Simulation summary

KFeHf2O6 (space group Amm2) | PBEsol | theoretical density: 6.707 g/cc | average nearest-neighbor distance: 2.062 Å | lattice constant a: 8.098 Å | cell parameter along the b axis: 5.635 Å | c-axis length: 5.945 Å | average of the 11 shortest interatomic distances from the Fe site: 2.664 Å
LaYTi2O6 (space group P4/mmm) | PBE | formation energy: -3.07 eV/atom
MnH2O2 (space group P-3m1), on the lattice of MgH2O2 | revTPSS (remark: doubtful) | reciprocal of the direction-averaged inverse hole effective mass: 1.509 m_e
BaCaSb4 (space group Pm), -3% biaxial strain in the (100) plane, other dimensions held | PBEsol (remark: doubtful: the k-mesh, or the interpolation on it, may be too coarse) | density of states within about 0.2 eV of the Fermi energy: 0.287 states/eV per atom
SnWO5 (space group Pm) | PET-OMat-S (machine-learned potential) | bulk modulus B0: 119 GPa
Sn4S7Se (space group Pm) | PBE+D3(BJ) (remark: doubtful) | reciprocal of the direction-averaged inverse hole effective mass: 0.726 m_e
Si3Ge3N8 (space group Pm), -2.25% biaxial strain in the (001) plane | PBE (remark: doubtful) | reciprocal of the direction-averaged inverse hole effective mass: 1.433 m_e
rutile VO2 (space group P42/mnm), +2.4% uniaxial strain along [001] | PBE | total magnetic moment per atom: 0.33 Bohr magnetons per atom
BaSrO2 (space group R-3m), -4.5% biaxial strain in the (0001) plane | MACE-MPA-0 (machine-learned potential) | energy relative to the unstrained structure: 39.20 meV atom⁻¹ | ⟨σ∥⟩ (tension positive): -7.664 GPa
Mg3ZnS4 (space group C2/m), +2.4% biaxial strain in the (010) plane, other dimensions held | LDA | reciprocal of the direction-averaged inverse hole effective mass: 0.688 m_e
HfSTe, atomically thin sheet, +1% biaxial strain in its plane | PBE (remark: without LO-TO splitting) | maximum zone-center phonon frequency (no LO-TO splitting): 276 1/cm
ScB2 (space group P6/mmm), on the lattice of YB2 | r2SCAN | lowest zone-centre optic mode frequency (negative when imaginary): 255.9 1/cm
GeSc2Se2Te2 (space group I-4m2), -1.2% biaxial strain in the (001) plane | PBE | average electron effective mass: 0.46 m_e
stannite-type Cu2CdSnSe4, -0.8% biaxial strain in the (001) plane | PET-OMAD-S (machine-learned potential) | lowest zone-centre optic mode frequency (negative when imaginary): 45.61 1/cm
KBi2 (space group Fd-3m) | AM05+SOC | computed band gap: 0.00 eV; vs lab value: band gap = 0 eV (a metal, no gap)
MgCu2 (space group Fd-3m) | r2SCAN | density of states within about 0.2 eV of the Fermi energy: 0.397 states/eV per atom
Pt3Fe2Ni (space group Pmm2) | MACE-MPA-0 (machine-learned potential) | formation energy: -0.18 eV/atom
SnSi3O8 (space group C2) | SevenNet-0 (machine-learned potential) (remark: without LO-TO splitting) | maximum zone-center phonon frequency (no LO-TO splitting): 1144 1/cm
HfBiCl, atomically thin sheet, +1% biaxial strain in its plane | PBE | average nearest-neighbor distance: 2.795 Å | out-of-plane distance between the outermost atoms: 4.205 Å | minimum first-shell distance around Hf: 2.620 Å | largest Hf–ligand distance in the first coordination shell: 2.620 Å
SnSb (space group Pm-3m), on the lattice of BiSb | PBEsol | computed band gap: 0.00 eV; vs lab value: unstrained SnSb (alloy, R-3m): band gap = 0 eV (metallic, no gap)
In2GaAlN4 (space group Cm), +2% uniaxial strain along [100] | GFN1-xTB (tight binding) | volume per atom: 14.9 Å3/atom
GeO2 (space group P42/mnm), on the lattice of TiO2 | rigid-ion Morse (force field) | bulk modulus B0: 156 GPa; vs lab value: unstrained GeO2 (rutile, P42/mnm): bulk modulus = 258 GPa (K' assumed 7)
Ba2BiTaO6 (space group Fm-3m) | LDA | volume per atom: 15.3 Å3/atom
Ga2PAs (space group Ima2) | GFN1-xTB (tight binding) | ΔE relative to the P-4m2 configuration: 1.638 meV atom⁻¹